Simulation summary

HSE06 gives the lead zirconium titanium oxide Pb₂ZrTiO₆ (space group R3m) a magnetic moment of 0.00 μB per atom. Measurements on CsHgCl3 (P21/c) find a volume of 31.11 Å³/atom (diffraction). r2SCAN+rVV10 predicts that the cesium mercury chloride CsHgCl₃ (space group P4/mbm) has a volume of 30.1 Å³ per atom. r2SCAN+rVV10 gives chalcopyrite CdGeP₂ an electron effective mass of 0.12 electron masses. r2SCAN predicts that the rhodium telluride RhTe₂ (space group Pnnm) has a width of the hyperbolic range of photon energy of 0.00 eV, a chroma C* of 8, a lightness L* of 73, a redness a* of 0.00, a yellowness b* of -8 and a least plasma energy over polarisations of 3.74 eV. r2SCAN predicts that intermetallic MgHgCd (space group P4mm) has a width of the hyperbolic range of photon energy of 0.00 eV, a chroma C* of 1, a lightness L* of 94, a redness a* of -1, a yellowness b* of -1 and a least plasma energy over polarisations of 8.39 eV. HSE06 predicts that Ni2Cr2S5 (space group C2/m) has a calculated least direct gap of 2.15 eV. r2SCAN predicts that CsTaOF₄ (space group C2/m) has a magnetic moment of 0.00 μB per atom. r2SCAN+rVV10 gives the lead magnesium fluoride PbMgF₆ (space group R3̄) a density of 5.47 g/cm³, an energy above competing phases of -23 meV/atom and a cohesive energy of 4.07 eV/atom. r2SCAN gives SrPtIn2 (space group Cmcm) a share of sunlight that a flat surface absorbs of 42 %, a plasmonic quality −ε1/ε2 at 300 nm of 0.64, a reflectance at 300 nm of 51 % and a transmittance of daylight through a film 10 nm thick of 29 %. r2SCAN+rVV10 predicts that the chromium thorium nitride CrTh₂N₃ (space group Immm) has a volume of 14.5 Å³ per atom. r2SCAN predicts that intermetallic LiTiAl₂ (space group I4/mmm) has a formation energy of -0.14 eV per atom. r2SCAN+rVV10 gives the sodium thallium aluminum telluride NaTlAl₂Te₄ (space group I422) a lowest optical vibration at Γ of 32 cm⁻¹, a highest vibration at Γ, with the longitudinal shift of 343 cm⁻¹ and a mean frequency of the polar vibrations of 48 cm⁻¹. r2SCAN gives intermetallic IrBe₃ (space group Fm3̄m) a density of 9.40 g/cm³, a cohesive energy of 5.00 eV/atom and a states at Fermi level of 0.25 per eV per atom. r2SCAN gives intermetallic Zr₂ZnGa₅ (space group I4/mmm) a phonon-limited resistivity at 300 K along the best direction in r2SCAN of 13.46 μΩ cm, a ratio of the highest to the lowest resistivity by direction in r2SCAN of 1.01, a phonon-limited resistivity at 77 K by Ziman's formula in r2SCAN of 2.17 μΩ cm, a rise of the phonon-limited resistivity with temperature at 300 K in r2SCAN of 0.359 % per K, a Drude lifetime of the electrons at 300 K in r2SCAN of 10.1 fs and a plasma energy in r2SCAN of 5.99 eV. r2SCAN gives the cesium hafnium fluoride CsHfF₅ (space group Pnma) a density of 4.99 g/cm³, an energy above competing phases of 49 meV/atom and a cohesive energy of 5.45 eV/atom. r2SCAN predicts that CsHI₂Cl₂ (space group C2/m) has an electronic permittivity by r2SCAN of 3.50. HSE06 predicts that Tl₂CdGeTe₄ (space group I4̄2m) has a calculated least direct gap of 0.76 eV. r2SCAN with independent particles and HSE06's gap gives the gallium rhodium oxide GaRhO₃ (space group R3̄) (gap: HSE06, wavelength: 589, thickness: 500) a spread of the onset of absorption between polarisations of 0.00 eV, an absorption coefficient at 589 nm of 0.00 per μm, an electronic permittivity by independent particles of 5.67 and a Abbe number of 14.9. r2SCAN predicts that cristobalite-type BAsO4 (space group I-4) has a magnetic moment of 0.00 μB per atom. HSE06+D3 gives the potassium sodium hydride KNaH₂ (space group I4₁/amd) a magnetic moment of 0.00 μB per atom. a learned potential, harmonic, on a structure that the potential relaxed and DFT didn't gives the sodium beryllium nitride Na₂BeN₄ (space group Aea2) a lowest optical phonon at Γ (negative if imaginary) by a learned potential of 45 cm⁻¹, a highest phonon at Γ without the LO shift by a learned potential of 2120 cm⁻¹, a lowest phonon among the waves that double the cell (negative if imaginary) by a learned potential of 24 cm⁻¹, a most imaginary phonon (negative, or 0 if there is none) by a learned potential of 0 cm⁻¹, a top of the phonon spectrum by a learned potential of 2146 cm⁻¹ and a mean phonon frequency by a learned potential of 487 cm⁻¹. r2SCAN gives the nickel iridium hydride NiIrH₆ (space group P1̄) a volume of 6.7 Å³ per atom. HSE06 with spin-orbit coupling gives IrTeI (space group Pmmn) a band gap by HSE06 with spin-orbit coupling of 0.00 eV and an inversion energy by HSE06 (negative if inverted) of 0.25 eV. r2SCAN gives LiRhCuGe (space group Pnma) a volume of 12.6 Å³ per atom. r2SCAN predicts that intermetallic NaHgBi (space group F4̄3m) has a density of 8.25 g/cm³, a cohesive energy of 1.56 eV/atom and a states at Fermi level of 0.127 per eV per atom. self-consistent phonons (a learned potential corrected by r2SCAN+rVV10, on DFT's structure as the potential relaxed it when warm) gives the cesium copper sulfide CsCu₃S₂ (space group P3̄m1) (temperature: 300) a lowest static frequency in the superlattice at 300 K by SCPH in a potential corrected to r2SCAN of 20 cm⁻¹, a static frequency of the softest mode that doubles the cell at 300 K by SCPH in a potential corrected to r2SCAN of 25 cm⁻¹, a static frequency of the lowest optical mode at Γ at 300 K by SCPH in a potential corrected to r2SCAN of 63 cm⁻¹, a static frequency of the lowest optical mode at Γ, if it's polar, at 300 K by SCPH in a potential corrected to r2SCAN of 63 cm⁻¹, an anharmonicity σ at 300 K by SCPH in a potential corrected to r2SCAN+rVV10 of 0.27 and a vibrational free energy at 300 K by SCPH in a potential corrected to r2SCAN of -36.2 meV per atom. HSE06+D3 predicts that Ge₂SbSeBr₂ (space group P3̄m1) has a calculated band gap of 0.38 eV. As measured, Mo3Re (Pm-3n) has a superconducting temperature of 15 K (A15). isotropic Eliashberg theory in PBEsol gives Mo3Re (space group Pm-3n) a superconducting temperature by isotropic Eliashberg theory of 7.7 K. PBEsol gives LiMoO3 (space group Imm2) a density of 4.85 g/cm³ and a states at Fermi level of 0.25 per eV per atom. r2SCAN gives Nb2InSb3 (space group P-4m2) a magnetic moment of 0.00 μB per atom. r2SCAN+rVV10 gives Si7PH7 (space group Pm) a density-of-states mass of the electrons of 1.83 mₑ, an electron mass in the lightest direction of 0.14 mₑ, an electron mass in the heaviest direction of 9.51 mₑ, an electrons' distance to the next band at their edge of 0.85 eV, a density-of-states mass of the holes of 1.13 mₑ and a hole mass in the lightest direction of 0.15 mₑ. PBEsol gives intermetallic BaIn₄ (space group I4/mmm) a phonon-limited resistivity at 300 K along the best direction of 21.86 μΩ cm, a ratio of the highest to the lowest resistivity by direction of 2.45, a phonon-limited resistivity at 77 K by Ziman's formula of 6.19 μΩ cm, a rise of the phonon-limited resistivity with temperature at 300 K of 0.34 % per K, a Drude lifetime of the electrons at 300 K of 12.3 fs and a plasma energy in PBEsol of 3.83 eV.